Calculated properties

WMoS4 (space group Cmm2), sheet, 2 layers | HSE06+D3(BJ) | electron affinity χ 4.06 eV
Cu7Zn (space group Fm-3m), Au-on-Zn substitution (Au_Zn), site fraction 1/4 | r2SCAN meta-GGA | cell parameter a 7.232 Å | ⟨d⟩ from the doped site to its 12 NNs 2.606 Å | change in cell volume per atom 1.338 %
Y2Sc5N7 (space group C2/m), (001) surface, 14.3 Å film | DFT (PBEsol) | electron affinity χ 3.68 eV
Ti4Ir27Rh (space group Cmmm) | DFT (PBEsol) | DOS near EF (about ±0.4 eV) 0.756 states/eV per atom
ZrPdAs (space group P31m), Bi-on-As substitution (Bi_As) (next to 3 Pd and 6 Zr), site fraction 1/9 | DFT (PBEsol) (remark: doubtful: the average over energy may be far from the value at the Fermi level itself, and can even change the other way) | DOS near EF (about ±0.4 eV) 0.596 states/eV per atom
hexagonal GaTe (space group P63/mmc), Nb substituting for Ga, 1 in 16 | r²SCAN+D3(BJ) (remark: doubtful: a missing or small moment may come from starting with too little spin, or none) | ⟨d⟩ from the doped site to its 4 NNs 2.647 Å
Ti3CN2 (space group Cmcm), (010) surface, 12.7 Å film | DFT-LDA | DOS near EF (about ±0.2 eV) 0.368 states/eV per atom
BaGeAs2O8 (space group C2/m) | DD-r²SCANH | theoretical widest gap in the density of states around EF 7.041 eV | theoretical energy gap between occupied and unoccupied states 7.041 eV
FeCo7Pt8 (space group C2/m), Ni-on-Pt substitution (Ni_Pt) (site 4 of 4), site fraction 1/24 | DFT (PBEsol) | DOS near EF (about ±0.4 eV) 1.126 states/eV per atom | spin polarization near the Fermi level -53.34 % | total spin moment per cell 56.28 μ_B | maximum atom-resolved spin moment 2.966 μ_B
V3Se4 (space group C2/m) | DFT (PBEsol) | mean atomic volume 17.0 A^3/atom; vs experiment: volume = 18.24 Å³/atom (diffraction)
Sr3MnN3 (space group Cmcm) | TASK | maximum atom-resolved spin moment 2.148 μ_B
Ruddlesden-Popper barium orthostannate (space group I4/mmm) | DD-RSH-CAM | theoretical widest gap in the density of states around EF 5.870 eV | theoretical energy gap between occupied and unoccupied states 5.870 eV
CuBi4Te7 (space group P-3m1), Sn-on-Bi substitution (Sn_Bi) (site 2 of 2), site fraction 1/12 | PBEsol+D3(BJ) | DOS near EF (about ±0.4 eV) 0.485 states/eV per atom
Pb4S3Te (space group Cm), neutral missing S atom (v_S) (4-fold site), 32-atom simulation cell | r²SCAN+rVV10 | average nearest-neighbor outward relaxation at the defect site -0.178 Å | largest atomic shift in the host crystal 0.356 Å
Pd17PtTe12 (space group Amm2) | HSE06 hybrid DFT | DOS near EF (about ±0.4 eV) 0.434 states/eV per atom
BeB2C2 (space group Pmmn), neutral missing C atom (v_C) (site 2 of 3), 40-atom supercell, referenced to the pure elements | DFT (PBEsol) | defect formation enthalpy ΔHf 4.36 eV
Ti2VMo5 (space group I4/mmm), neutral antisite Ti on the Mo sublattice (Ti_Mo) (next to 8 Mo), 32-atom supercell, referenced to the pure elements | DFT (PBEsol) | defect formation enthalpy ΔHf 0.28 eV
MoNi9Al2 (space group P4/mmm), Zn-on-Ni substitution (Zn_Ni) (site 3 of 4), site fraction 1/36 | r²SCAN+rVV10 (remark: doubtful: it includes the strain energy of another functional's geometry) | energy of substitution 0.16 eV
PbSi5Ge6 (space group P3m1), Bi substituting for Ge (site 2 of 6), 1 in 18 | HSE06 hybrid DFT (remark: doubtful: it includes the strain energy of another functional's geometry) | energy of substitution 1.27 eV
NiPd5Si3 (space group Amm2) | MACE-MPA-0 (machine-learned potential) | VRH shear modulus G 39.59 GPa | VRH Young's modulus 110.0 GPa | maximum phonon frequency at Γ (simulation cell) 378.5 cm⁻¹ | ν_VRH 0.389 | polycrystalline longitudinal sound velocity 4.957 km/s | transverse elastic wave velocity in the polycrystal 2.111 km/s
SrNiAl2 (space group Cmcm) | r2SCAN meta-GGA | cell parameter a 4.106 Å | lattice parameter b 11.36 Å | c lattice constant 7.154 Å | theoretical density 3.987 g cm⁻³ | average nearest-neighbor distance 2.602 Å | shortest interatomic distance 2.463 Å
Ca2GaAl (space group Cmcm), Pb-on-Ga substitution (Pb_Ga), site fraction 1/8 | r2SCAN meta-GGA | energy of substitution 0.01 eV
ScIn3Si4O14 (space group R-3m) | r2SCAN meta-GGA | formation energy -2.67 eV/atom
SiGeC4N8 (space group P-43m) | HSE06 hybrid DFT (remark: doubtful: the cell and its end members may not have kept one structure) | ΔH_mix relative to SiC2N4 (Pn-3m) and GeC2N4 (Pn-3m) -0.102 meV atom⁻¹
CdSn2Te3 (space group I4/mmm), (100) surface, 6.6 Å film | r2SCAN meta-GGA | electron work function 4.38 eV
Ta2W2S3Se5 (space group P3m1), neutral S-on-W antisite (site 2 of 2), 36-atom cell, from the pure elements | PET-OMat-S (machine-learned potential) (remark: doubtful: it includes the strain energy of another functional's geometry) | defect formation enthalpy ΔHf 4.67 eV
YNbO4 (yttrium niobate) (space group P2/c) | DFT-LDA (remark: doubtful: it includes the strain energy of another functional's geometry) | formation energy -3.65 eV/atom
Fr2ScAgCl6 (space group Fm-3m) | HSE06 hybrid DFT | VRH shear modulus G 8.45 GPa | VRH Young's modulus 22.80 GPa | single-crystal elastic constant C11 32.42 GPa | single-crystal elastic constant C12 21.38 GPa | single-crystal elastic constant C44 11.25 GPa | ν_VRH 0.348
TiCoGe (space group P6_3mc) | PET-OMat-S (machine-learned potential) | VRH shear modulus G 58.03 GPa | VRH Young's modulus 153.3 GPa | single-crystal elastic constant C11 262.4 GPa | single-crystal elastic constant C12 132.4 GPa | single-crystal elastic constant C13 104.0 GPa | single-crystal elastic constant C33 148.8 GPa
LaTaN2O (space group Fmm2), C substituting for N (4-fold site), 1 in 12 | HSE06 hybrid DFT | theoretical widest gap in the density of states around EF 0.472 eV | theoretical energy gap between occupied and unoccupied states 0.000 eV; vs experiment: undoped LaTaN2O (phase not stated): optical gap = 2.0 eV (powder, diffuse reflectance onset)
VNb2TaC4 (space group R-3m), B-on-C substitution (B_C) (next to 3 Nb and 3 Ta), site fraction 1/16 | r2SCAN meta-GGA | energy of substitution 0.12 eV
MgPb3S4 (space group R-3m), (11-20) face, film 10.1 angstroms in thickness | HSE06 hybrid DFT | specific surface energy 0.40 J/m2